Compound  Symmetry  System  Functional  Remark  net spin moment [μB per atom]  measured
V6Ni16Ge7  Fm-3m  -  DFT-PBE  -  0.32  -
Ni2CoFe  Pmmm, #47  (001) plane strained biaxially by -3%  DFT (r2SCAN)  -  1.49  -
SRO (SrRuO3)  I4/mcm, #140  uniaxial strain ∥ [110]: +3%  DFT-PBE  -  0.37  unstrained SrRuO3 (GdFeO3-type orthorhombic perovskite, Pnma): saturation moment per atom 0.32 μB (approximate)
Cr3Si  Fm-3m  -  vdW-DF2  doubtful  0.44  -
SnIn2CuO6  P-6m2, #187  lattice fixed to that of CdIn2SnO6  DFT-PBEsol  -  0.11  -
Ba2RuNbO6  P4/mmm  +3% uniaxial strain along [110], other dimensions held  LAK  -  0.11  -
VWO5  Amm2  -  DFT (r2SCAN)  -  0.13  -
CrLaKO3  C2, #5  -  BLYP  -  0.00  -
Al2NiCr3C  Fd-3m, #227  -  DFT-PBE  -  0.49  -
magnesium orthovanadate (Mg3V2O8)  Cmce, #64  -  DFT (r2SCAN)  -  0.00  -
Ni5Co3B4  Amm2, #38  -  DFT-PBE  doubtful  0.21  -
Co3MgK4F12  C2, #5  -  DFT (r2SCAN)  -  0.15  -
CdCl2-type cobalt(II) chloride  -  uniaxial strain ∥ [11-20]: +0.8%  B3LYP  -  1.00  -
stannite Cu2MnSnS4  I-42m  +1.5% biaxial strain in the (100) plane  DFT-PBE  -  0.61  unstrained Cu2MnSnS4 (I-42m): saturation moment per atom 0.5875 μB (in a saturating field, 1.4 K, vibrating-sample magnetometry)
Fe2Se3O9  P63/m  +3% uniaxial strain along [0001]  DFT (r2SCAN)  not the ground state  0.71  -
NaCrO2  C2/m  on the lattice of NaVO2  DFT (LDA)  -  0.00  -